First-principles data

| Crystal | Symmetry | Case | Theory | Remark | Result | experimental value |
|---|---|---|---|---|---|---|
| Fe₂CoNiB₄ | Pm | +2% biaxial strain in the (001) plane | r²SCAN | doubtful | net magnetic moment 0.29 μB per atom | - |
| Sr₂HfTiO₆ | Amm2 | -3% uniaxial strain along [010] | PBEsol | - | mean electron effective mass 2.07 electron masses | - |
| LaScO3 | P3m1 | at 16 GPa | GW (G0W0 from PBE) | - | theoretical smallest direct gap 5.719 eV | LaScO3 (Pnma) at ambient pressure: band gap 6.0 eV (onset of optical conductivity) |
| WMo₂Si₆ | C222 | -1.5% biaxial strain in the (001) plane | PBE | - | volume 13.3 Å³ per atom | - |
| TiCo | Pm-3m | -0.75% biaxial strain in the (001) plane | PBEsol | - | density 7.038 g/cm³; mean distance to the nearest neighbour 2.539 Å; shortest distance from Co to its first shell of neighbours 2.539 Å; longest distance from Co to its first shell of neighbours 2.539 Å; strain normal to the (001) plane 0.988 % | - |
| Ti₂CN | Pmm2 | +1.6% uniaxial strain along [010] | GFN1-xTB (tight binding) | - | energy relative to the unstrained cell 2.658 meV/atom; uniaxial stress, positive in tension 5.059 GPa | - |
| PtZrTiS₆ | - | 2D sheet, on the lattice of HfZrTiS6 | PBEsol | - | ionization potential 6.39 eV | - |
| CdMgSSe | P3m1 | - | PBEsol | - | formation energy -0.93 eV per atom | - |
| SnGeSi2O8 | Pm | +0.75% biaxial strain in the (001) plane | HSE06@PBE | - | theoretical band gap 4.14 eV | - |
| Fe₁₃Co₃ | P4/mmm | - | PW91 | - | theoretical band gap 0.00 eV | - |
| SrCN₂ | R-3m | on the lattice of CaCN2 | PBEsol | - | mean electron effective mass 0.56 electron masses | - |
| Au3In2Sn | C2/m | - | PBE | - | volume 23.0 Å³ per atom | - |
| InNaO | P4/mmm | - | MACE-MPA-0 (machine-learned potential) | - | volume 16.7 Å³ per atom | - |
| PbZnTe2 | I4/mcm | - | PBE | - | lowest optical phonon at the zone centre (negative if imaginary) -34.27 cm⁻¹ | - |
| InCu3O2 | Cmme | - | MACE-MPA-0 (machine-learned potential) | - | shear modulus (Hill average) 7.37 GPa; Young's modulus (Hill average) 21.35 GPa; Poisson's ratio (Hill average) 0.448; longitudinal speed of sound in a polycrystal 3.637 km/s; transverse speed of sound in a polycrystal 1.116 km/s; elastic Debye temperature 150.9 K | - |
| CSi₃ | P3m1 | - | GFN1-xTB (tight binding) | - | volume 16.3 Å³ per atom | - |